Crystal	Symmetry	Case	Functional	Volume per atom [A^3/atom]	measured
Al2 As1 S3 Sc2	#44	-	LDA	17.2	-
Cs1 F6 Ga1 Sn1	#1	-	PBEsol	18.3	-
Al2 Mg1 S4	#166	-	MACE-MPA-0+D3(BJ) (machine-learned potential)	20.3	Al2 Mg1 S4 (Pnma): volume 19.10 Å³/atom (diffraction)
Cl4 Cs2 O2 Ru1	#139	-	PBEsol	28.3	-
Al1 O4 V1	#216	-	LDA+U	20.7	-
ordered In0.6Al0.4Sb0.4As0.6	#160	uniaxially strained by +1% along [1-100]	r2SCAN0+SOC	28.3	-
Ca1 Rb1 Sb1	#129	-	SCAN	40.7	-
Rb2AgIrCl6	I4/m	-	LDA	23.1	-
CuAu-ordered CuAlSe2	#115	uniaxially strained by -0.8% along [110]	r2SCAN+D3(BJ)	21.1	unstrained CuAlSe2 (I-42d): volume 21.54 Å³/atom (diffraction)
Al1 Pd1 Rh1 Zn1	#44	-	HISS	13.5	-
Nb1 Ru3	#166	-	LDA	14.0	-
ordered Ga0.75Al0.25As	#8	-	PBEsol	23.1	-